Computed values

formula  space group  system  functional  remark  result  experiment
AgAuS  C2/c, #15  -  PBEsol+D3(BJ)  doubtful: it includes the strain energy of another functional's geometry  ΔEf 0.06 eV atom⁻¹  -
Ge₂Bi₂S₅  P3̄m1, #164  biaxial ε∥ = -1.2%, (0001) plane  LDA  -  V/N 21.6 Å³/atom  -
Cs2Zn2SbP  P-6m2  P-6m2 order with 50% unlike pairs  PET-OMAD-S (machine-learned potential)  -  ΔEf -0.37 eV atom⁻¹  -
CaSnS2  P4/mmm  -  r²SCAN  -  lattice constant a 4.076 Å; length of lattice vector c 5.764 Å; density 3.866 g/cm^3; average nearest-neighbour interatomic distance 2.882 Å  -
monoclinic BaBiO₃  C2/m, #12  -  HSE06  -  V/N 16.4 Å³/atom  volume = 16.51 Å³/atom (diffraction)
Fe2Mo  P63/mmc  +1.5% biaxial strain in the (11-20) plane  MACE-MPA-0 (machine-learned potential)  -  V/N 12.4 Å³/atom  -
YbLa₂O₄I  P4/mmm, #123  biaxial ε∥ = +1%, (001) plane  HSE06  -  strain component in the direction normal to (001) -0.652 %  -
La₂ZnSi  P4/mmm, #123  -  TM  doubtful  density of electronic states g(E) within roughly 0.2 eV on either side of the Fermi level 0.531 states/eV per atom  -
Al₄GaAs₅  I4̄, #82  -  MGGAC  doubtful  electron band mass 0.33 mₑ  -
ZrNb₂Mn  P4/mmm, #123  uniaxial strain ∥ [110]: +1.5%  PBEsol  -  V/N 16.8 Å³/atom  -
C₂₆H₁₂Br₄FeO₂S₁₂  C2/c, #15  biaxial ε∥ = +1%, (001) plane  HSE06+D3(BJ)  -  magnetic moment 0.07 μB/atom  -
YRu₃AlSb  P6̄m2, #187  -  RPA@r2SCAN  doubtful: it includes the strain energy of another functional's geometry  ΔEf -0.33 eV atom⁻¹  -